First-principles data

With revPBE+D3, we obtain for LaB4 (lanthanum tetraboride) [P4/mbm] a lattice constant a of 7.230 Å and a lattice constant c of 4.144 Å. Measurements on it find a = 7.3, c = 4.17 Å (ThB4 type).

Calculations on alpha-zirconium monosilicide with optB86b-vdW yield a lattice constant a of 6.998 Å, a lattice constant b of 3.788 Å and a lattice constant c of 5.307 Å. Experimentally, ZrSi (Pnma) has a = 6.968, b = 3.778, c = 5.291 Å (diffraction, on the paper's own axes).

With DFT (r2SCAN), we obtain for Ba(IO3)2·H2O [C2/c] a lattice constant a of 13.220 Å, a lattice constant b of 8.024 Å, a lattice constant c of 9.031 Å and a cell angle β of 131.30 degrees. Experiment gives it b = 7.981 Å (single crystal, 295 K, single-crystal X-ray diffraction, on the paper's own axes).

Calculations on NaCl-type ytterbium monosulfide with RPBE yield a lattice constant a of 5.673 Å. As measured, YbS (Fm-3m) has a = 5.696 Å (cubic).

Calculations on B1 tantalum carbide with SCAN yield a lattice constant a of 4.443 Å. As measured, TaC (Fm-3m) has a = 4.445 Å (rock salt).

Calculations on cubic perovskite barium stannate with DFT (PBE) yield a lattice constant a of 4.176 Å. As measured, BaSnO3 (Pm-3m) has a = 4.117 Å (cubic).

With r2SCAN+D4, we obtain for orthorhombic yttrium fluoride a lattice constant a of 6.373 Å, a lattice constant b of 6.851 Å and a lattice constant c of 4.361 Å. When it is measured, a = 6.367, b = 6.858, c = 4.393 Å (orthorhombic beta-YF3 type, 293 K, Pnma setting, X-ray diffraction, on the paper's own axes).

With MS2, we obtain for YCo3B2 [P6/mmm] a lattice constant a of 5.032 Å and a lattice constant c of 2.938 Å. In experiments on it, a = 5.033 Å (298 K).

Calculations on beta-gallium(II) sulfide [P6_3/mmc] with DFT (r2SCAN) yield a lattice constant a of 3.594 Å and a lattice constant c of 16.127 Å. Experimentally, GaS (P63/mmc) has a = 3.59, c = 15.44 Å (α, hexagonal).

With DFT (PBEsol), we obtain for vacancy-ordered double perovskite Cs2SnBr6 [Fm-3m] a lattice constant a of 10.813 Å. As measured, it has a = 10.79 Å (J1_1 (K2PtCl6 type), diffraction).

With MS2, we obtain for Rh2Si [Pnma] a lattice constant a of 5.334 Å, a lattice constant b of 3.916 Å and a lattice constant c of 7.435 Å. Experiment gives it a = 5.41, b = 3.93, c = 7.38 Å (X-ray diffraction, on the paper's own axes).

Calculations on NaBrO3 (sodium bromate) [P2_13] with r2SCAN+D4 yield a lattice constant a of 6.633 Å. Experimentally, NaBrO3 (P213) has a = 6.69 Å (NaClO3 type).

With DFT (PBEsol), we obtain for LaOBr (lanthanum oxybromide) [P4/nmm] a lattice constant a of 4.111 Å and a lattice constant c of 7.356 Å. In the lab, it shows a = 4.162, c = 7.381 Å (tetragonal layered, powder XRD).

Calculations on ErPt3 [Pm-3m] with DFT-LDA yield a lattice constant a of 4.006 Å. Measurements on it find a = 4.05 Å (ordered Cu3Au type).

With rVV10, we obtain for CsTmCdTe3 [Cmcm] a lattice constant a of 4.519 Å, a lattice constant b of 16.717 Å and a lattice constant c of 11.852 Å. When it is measured, a = 4.457, b = 16.824, c = 11.696 Å (293 K, diffraction, on the paper's own axes).

With MS2, we obtain for rocksalt calcium sulfide [Fm-3m] a lattice constant a of 5.688 Å. In experiments on it, a = 5.689 Å (rock salt, 298 K, X-ray diffraction).

With PBE+D3, we obtain for BiSeI (bismuth selenoiodide) [Pnma] a lattice constant a of 8.665 Å, a lattice constant b of 4.204 Å and a lattice constant c of 10.523 Å. Measurements on it find a = 8.707, b = 4.22, c = 10.584 Å (on the paper's own axes).

With BLYP, we obtain for Ti2CS [P6_3/mmc] a lattice constant a of 3.256 Å and a lattice constant c of 11.391 Å. Experimentally, it has a = 3.21, c = 11.2 Å (hexagonal).

Calculations on ZnS2 [Pa-3] with B3LYP yield a lattice constant a of 6.078 Å. Experiment gives it a = 5.954 Å.

With r2SCANh, we obtain for Ag2PdO2 [Immm] a lattice constant a of 3.008 Å, a lattice constant b of 4.538 Å and a lattice constant c of 9.971 Å. Experiment gives it a = 3.008, b = 4.555, c = 9.898 Å (diffraction, on the paper's own axes).

With AM05, we obtain for CsCdAuS2 [Cmme] a lattice constant a of 6.691 Å, a lattice constant b of 14.022 Å and a lattice constant c of 6.121 Å. In experiments on it, a = 6.583, b = 14.055, c = 6.037 Å (diffraction, on the paper's own axes).

Calculations on Na2ZnGe2S6 [Cc] with r2SCAN-L yield a lattice constant a of 7.273 Å, a lattice constant b of 12.362 Å, a lattice constant c of 11.507 Å and a cell angle β of 100.41 degrees.

With vdW-DF3-opt2, we obtain for La2Ti2O7 (lanthanum dititanate) [P2_1] a lattice constant a of 7.781 Å, a lattice constant b of 5.542 Å, a lattice constant c of 13.033 Å and a cell angle β of 98.62 degrees. In the lab, it shows a = 7.809, b = 5.546, c = 13.014 Å (powder diffraction, on the paper's own axes).

Calculations on δ-dinickel silicide with HSEsol yield a lattice constant a of 5.015 Å, a lattice constant b of 3.619 Å and a lattice constant c of 6.886 Å. Experimentally, it has a = 4.99, b = 3.72, c = 7.06 Å (diffraction, on the paper's own axes).

Calculations on LuFe2O4 [R-3m] with vdW-DF2 yield a lattice constant a of 3.474 Å and a lattice constant c of 26.045 Å. In the lab, it shows a = 3.433 Å ((1,1)-type).

With r2SCANh, we obtain for antifluorite potassium oxide a lattice constant a of 6.349 Å. Experimentally, it has a = 6.449 Å (antifluorite).

With r2SCAN+rVV10, we obtain for hercynite (iron aluminate) a lattice constant a of 8.118 Å. In experiments on FeAl2O4 (Fd-3m), a = 8.1 Å (spinel, 298 K).

With rVV10, we obtain for Cr5Ge3 [I4/mcm] a lattice constant a of 9.378 Å and a lattice constant c of 4.750 Å. Measurements on it find a = 9.413, c = 4.78 Å (Cr5Si3 type).

With HSE06+D3, we obtain for BaGa2Ge2O8 [P21/c] a lattice constant a of 8.762 Å, a lattice constant b of 9.892 Å, a lattice constant c of 9.257 Å and a cell angle β of 90.35 degrees.

Calculations on zircon-type terbium phosphate with DFT (r2SCAN) yield a lattice constant a of 6.926 Å and a lattice constant c of 6.043 Å. Experiment gives it a = 6.942, c = 6.064 Å (diffraction).

Calculations on CsMnBr3 [P63/mmc] with HSEsol yield a lattice constant a of 7.602 Å and a lattice constant c of 6.413 Å. In the lab, it shows a = 7.618, c = 6.519 Å (diffraction).

Calculations on wurtzite InN [P63mc] with DFT-LDA yield a lattice constant a of 3.503 Å and a lattice constant c of 5.663 Å. In experiments on it, a = 3.54, c = 5.705 Å (hexagonal).